Simulation summary

Crystal, Symmetry, Theory, "Highest zone-centre vibrational wavenumber from HSE06, excluding the LO shift [cm⁻¹]", HSE06 differential Raman cross section per unit volume of the most intense peak above 50 cm⁻¹ [10⁻⁹ per cm and steradian], HSE06 area fraction of the strongest peak in the Raman spectrum [%], HSE06 Raman efficiency summed over all non-longitudinal modes above 50 cm⁻¹ [10⁻⁹ per cm and steradian], Dominant Raman peak frequency from the HSE06 hybrid functional [cm⁻¹], lab value
rhombohedral molybdenum(IV) selenide, R3m, HSE06+D3, 375, 7426.8, 82, 9081.4, 265, "MoSe2 (monolayer, P63/mmc): highest zone-centre phonon = 355.1 cm⁻¹ (monolayer, 4 K, near-resonant Raman)"